## Cd8SeTe7 (P-42m)
Stillinger-Weber (force field) results
volume: 33.1 Å³ per atom

## Ba2GeO4 (I4/mmm), +1% [001] uniaxial strain
DFT (PBEsol) results
volume: 14.7 Å³ per atom

## scheelite-type ScVO4 (I41/a)
r2SCAN meta-GGA results
volume: 10.4 Å³ per atom
measured: ScVO4 (I41/amd): volume 11.72 Å³/atom (diffraction)

## Mo4ZnC2P (P-6m2)
r2SCAN meta-GGA results
volume: 13.0 Å³ per atom

## B2 TiRu (Pm-3m)
DFT (PBEsol) results
volume: 14.1 Å³ per atom
measured: volume 14.47 Å³/atom (diffraction)

## Ta5Rh (P4/mmm), -1% biaxial strain in the (001) plane
r²SCAN+SOC results
volume: 17.1 Å³ per atom

## Cu2SiS3 (Cmc21), -2% [100] uniaxial strain
HSE06 hybrid DFT results
volume: 17.7 Å³ per atom

## WMo2S2Se4 (Cm), -1.2% [010] uniaxial strain
GFN1-xTB (tight binding) results
volume: 18.5 Å³ per atom

## In2Te5 (C2/m), +1.5% [010] uniaxial strain
rVV10 results
volume: 35.7 Å³ per atom
measured: unstrained In2Te5 (C2/c): volume 35.19 Å³/atom (diffraction)

## FeRh2Sb (I4/mmm)
SevenNet-l3i5 (machine-learned potential) results
volume: 15.2 Å³ per atom

## CsBa2O6At (R-3)
HSE06 hybrid DFT results
volume: 19.9 Å³ per atom

## InGa2P3 (I-4m2), at 4 GPa
PET-MAD-S 1.6 (machine-learned potential) results
volume: 20.9 Å³ per atom

## Ba2Sr2Ag (P4/mmm)
r2SCAN meta-GGA results
volume: 53.5 Å³ per atom

## B2 AuMg (Pm-3m)
AM05+SOC results
volume: 17.2 Å³ per atom
measured: volume 17.48 Å³/atom (diffraction)

## TaB (Cmcm), +1.5% uniaxial strain along [001]
r2SCAN meta-GGA results
volume: 11.3 Å³ per atom
measured: unstrained TaB (Cmcm): volume 11.21 Å³/atom (diffraction)

## VMoN (P4/nmm)
vdW-DF2 results
volume: 11.9 Å³ per atom

## Sr2IrZnC (P4/mmm)
r²SCAN+SOC results
volume: 23.2 Å³ per atom

## TiSb2 (I4/mmm)
optB88-vdW results
remark: doubtful: it relaxed to a cell whose proportions differ from the given one's by over 8%
volume: 23.8 Å³ per atom
measured: TiSb2 (I4/mcm): volume 21.42 Å³/atom (293 K, diffraction)

## NaCdPO4 (I-4)
vdW-DF3-opt2 results
volume: 15.5 Å³ per atom
measured: NaCdPO4 (Pna21): volume 12.71 Å³/atom (diffraction)

## CuAl3As2S2 (P-4m2)
r2SCAN meta-GGA results
volume: 20.5 Å³ per atom

## Mo2WRu3Ni6 (C2/m)
r2SCAN meta-GGA results
volume: 12.4 Å³ per atom

## CaGa2Te4 (P-42m)
PET-OMat-S (machine-learned potential) results
volume: 37.7 Å³ per atom

## Cr2AlGaS6 (Cm)
optPBE-vdW results
volume: 19.9 Å³ per atom

## CaMnCr4Se8 (F-43m)
DFT (PBEsol) results
volume: 22.0 Å³ per atom

## HfPtSi (Pnma)
r2SCAN meta-GGA results
volume: 16.0 Å³ per atom
measured: volume 15.91 Å³/atom (diffraction)

## GeSc2STe3 (R3m), -0.5% (0001) biaxial strain
r²SCAN+rVV10 results
volume: 26.0 Å³ per atom

## Cu10InSn (C2/m), -0.8% (010) biaxial strain
DFT (PBEsol) results
volume: 12.8 Å³ per atom

## TiTa2WN4 (P3m1)
HSE06 hybrid DFT results
volume: 10.2 Å³ per atom

## Hf4O (Pm-3m)
r2SCAN meta-GGA results
volume: 18.1 Å³ per atom

## Nb4B2SnTe (P-6m2), +1.2% [11-20] uniaxial strain
r²SCAN+SOC results
volume: 16.8 Å³ per atom

## SrZn2Ga3 (P6/mmm)
DFT-LDA results
volume: 18.5 Å³ per atom

## IrCoAl2 (Fm-3m)
MS1 results
volume: 12.5 Å³ per atom